DFT results

SnSiGe2O8 in P2/m (shear strain of +2.25% between the [001] and [010] directions) was studied in GGA-PBE, where its wavenumber of the lowest-lying optical phonon at the Brillouin zone centre (negative if imaginary) equals 140.2 1/cm. Within PET-OMat-S (machine-learned potential), Nb2TaC3 in C2/c is found to have a shear modulus (VRH average) of 163.3 GPa, a Young's modulus E in the Hill approximation of 413.5 GPa, a highest Gamma-point phonon wavenumber of the calculated cell of 643.2 1/cm and a total-energy difference E − E(ordered Immm) of 0.779 meV per atom. Sn3Si7 in I-4m2 (+0.75% [001] uniaxial strain) was studied in r²SCAN, where its length of lattice vector a equals 4.049 Å, its c-axis lattice parameter equals 29.36 Å, its D_calc equals 3.814 g/cm3, its mean NN distance equals 2.472 Å, its shortest Si–X distance (X in the first shell) equals 2.405 Å and its maximum first-shell Si–neighbour separation r_max equals 2.563 Å. GaLiO2 in Pna21 ((010) biaxial strain, ε = -0.5%) was studied in mBJ, where its mh* (harmonic average over directions) equals 1.528 m_e. Within GGA-PBEsol, YCN in C2/m is found to have a formation enthalpy of -0.59 eV per atom. Within SevenNet-0 (machine-learned potential), GaBP2 in P-4m2 (in the InBP2 lattice) is found to have a wavenumber of the lowest-lying optical phonon at the Brillouin zone centre (negative if imaginary) of 155.4 1/cm. ZrSi4C5 in P3m1 was studied in PET-OMat-S (machine-learned potential), where its formation enthalpy equals -0.10 eV per atom. TiRuS4 in Cmmm was studied in SCAN, where its electronic DOS in a window of about ±0.2 eV centered on the Fermi energy equals 0.547 states/eV per atom. Within GGA-PBEsol, Al2PAs in R3m ((0001) biaxial strain, ε = +3.6%) is found to have a wavenumber of the lowest-lying optical phonon at the Brillouin zone centre (negative if imaginary) of 88.19 1/cm and an average ε∞ of 9.210. Within WC, RuCrAs2 in Pmc21 is found to have an electronic DOS in a window of about ±0.2 eV centered on the Fermi energy of 0.720 states/eV per atom, a spin polarization near the Fermi level of 5.26 % and a largest single-site spin moment (m_max) of 1.986 μB. Within r²SCAN, TaW in Cmmm (-4.5% uniaxial strain along [010]) is found to have an electronic DOS in a window of about ±0.2 eV centered on the Fermi energy of 0.699 states/eV per atom, a Fermi velocity averaged over the Fermi surface of 6.738 10⁵ m/s, a strain energy Es of 19.12 meV per atom and a longitudinal stress in uniaxial tension (+) or compression (−) of -8.878 GPa. Within GGA-PBE, HInO2 in Pmn21 (-3.6% biaxial strain in (001), no Poisson relaxation) is found to have a static dielectric constant ε0 of 12.5. Within GFN1-xTB (tight binding), MoTiS4 in P-6m2 (remark: doubtful: it relaxed to a cell whose proportions differ from the given one's by over 8%) is found to have a wavenumber of the lowest-lying optical phonon at the Brillouin zone centre (negative if imaginary) of 17.55 1/cm. Measurements on BaSe (Fm-3m) find a highest zone-centre phonon of 100 cm⁻¹ (infrared reflection TO mode). Within PET-OMat-S (machine-learned potential), rock-salt BaSe in Fm-3m (remark: without LO-TO splitting) is found to have a highest optical phonon frequency at Γ of 99 1/cm. In experiments on MnBaSb2 (I4/mmm), the ordered moment is 3.95 μB (for Mn, at 4 K, by neutron diffraction, on a single crystal). Within AM05, MnBaSb2 in I4/mmm (uniaxial strain ∥ [110]: +1.5%, transverse dimensions constant) is found to have a largest single-site spin moment (m_max) of 4.101 μB. BiYO2Te in I4mm was studied in r²SCAN, where its mh* (harmonic average over directions) equals 0.420 m_e. In the lab, SrH2 (Pnma) shows a volume of 14.93 Å³/atom (293 K, diffraction). SrH2 in Fm-3m was studied in GGA-PBEsol, where its atomic volume equals 16.2 Å^3/atom. Within GGA-PBEsol, a 2D slab of GeSb2STe3 (remark: doubtful: the k-points may have missed a band edge, or a crossing of bands) is found to have a mh* (harmonic average over directions) of 0.177 m_e. AlGaNP in R3m (at 5 GPa) was studied in r²SCAN, where its wavenumber of the lowest-lying optical phonon at the Brillouin zone centre (negative if imaginary) equals 127.7 1/cm. Within GGA-PBE, Ca2BiTaO6 in I4/m is found to have a formation enthalpy of -2.46 eV per atom. H2SeO3 in P1 (at 2 GPa) was studied in r2SCAN+D3(BJ), where its average electron effective mass equals 1.04 m_e. When InP (zinc blende (B3), F-43m) is measured, the highest zone-centre phonon is 306.9 cm⁻¹ (confocal micro-Raman). WZ InP was studied in GGA-PBEsol (remark: without LO-TO splitting), where its highest optical phonon frequency at Γ equals 327 1/cm. NaKH2Te2 in Pm was studied in GW (G0W0@PBE), where its theoretical Eg equals 3.75 eV. Within GGA-PBEsol, VNbTi2Si4 in Pmmm is found to have a formation enthalpy of -0.50 eV per atom. Within DFT-LDA, Ag2H in P-3m1 is found to have an atomic volume of 11.7 Å^3/atom. Measurements on CuCl (F-43m) find a band gap of 3.3 eV. wurtzite CuCl in P63mc was studied in GGA-PBEsol, where its theoretical direct band gap equals 0.592 eV. CoVSi in F-43m was studied in GGA-PBE, where its formation enthalpy equals -0.56 eV per atom. A 2D slab of VTiO4 (in-plane εxx = εyy = +0.8%) was studied in GGA-PBEsol, where its work function Φ equals 6.20 eV. As measured, unstrained HfO2 (phase not stated) has an electronic permittivity of 4 (from refractive index squared) and a refractive index of 1.95 (infrared). cotunnite HfO2 in Pnma ((010) biaxial strain, ε = -2%) was studied in GGA-PBE, where its wavenumber of the lowest-lying optical phonon at the Brillouin zone centre (negative if imaginary) equals 77.10 1/cm, its average ε∞ equals 5.637 and its n∞ (orientational average) equals 2.374. Within GGA-PBE, CsCl-type RuSi is found to have an atomic volume of 12.8 Å^3/atom. Within SevenNet-0 (machine-learned potential), WNb2CN2 in P3m1 (-0.8% [0001] uniaxial strain) is found to have a strain energy Es of 0.989 meV per atom and a longitudinal stress in uniaxial tension (+) or compression (−) of -3.557 GPa. Within HSE06@PBE, CdMgO2 in P4/nmm is found to have a theoretical direct band gap of 2.825 eV.